DFT results

r2SCAN meta-GGA run on PrBi7Sn6O24 (P1) finished: modulus of rigidity = 44 GPa, elastic modulus = 112 GPa
GGA-PBEsol run on anti-CdI2-type Ti2O finished: density ρ = 5.20 g/cm3, formation energy ΔE_cp relative to the most competing phases = 40 meV/atom, DOS at the Fermi level = 0.35 per eV per atom [experiment: density = 5 g/cm³ (hexagonal, X-ray density)]
HSE06 hybrid DFT run on HgGeN2 (Pna21) finished: V/N = 13 Å³/atom
r2SCAN meta-GGA run on Sr3Pt4In4(121) surface (Immm) finished: vacuum work function = 3.5 eV
r2SCAN meta-GGA run on Pd5HgSb(100) surface (P4/mmm) finished: specific surface energy = 1.2 J m-2
r²SCAN+rVV10 run on AgCu16Mg8Ge7Te32 (I-42m), (101) surface finished: specific surface energy = 0.6 J m-2
r2SCAN meta-GGA run on Y3Sb2Se (Immm), (010) surface finished: E_ad (intact NH3, r2SCAN) = -1.03 eV
the study of doping limits (r²SCAN, against HSE06's band edges) run on rutile GeO2 (P42/mnm) finished: n-type Fermi-level pinning position below the conduction band edge = -1.20 eV, p-type doping limit above the VBM = 0.51 eV
r2SCAN meta-GGA run on K(HF)(H2PO4) (P21/c) finished: modulus of rigidity = 10 GPa, elastic modulus = 25 GPa
r2SCAN meta-GGA run on Zr3BN (Cmcm), (011) surface finished: vacuum work function = 3.6 eV
r2SCAN meta-GGA run on nine-layer rhombohedral BaRuO3 finished: V/N = 14 Å³/atom [experiment: volume = 13.78 Å³/atom (diffraction)]
r²SCAN with spin-orbit coupling run on LiGa3As2Te2 (P-4m2) finished: r2SCAN spin splitting at the valence band maximum = 7 meV, linear spin-splitting coefficient at the valence band maximum (r2SCAN) = 0.41 eV Å, Rashba contribution to the spin texture at the valence band edge (r2SCAN) = 0.00 %, r2SCAN spin splitting at the conduction band minimum = 0.000 meV, linear-in-k spin-splitting parameter of the conduction band edge from r²SCAN = 0.33 eV Å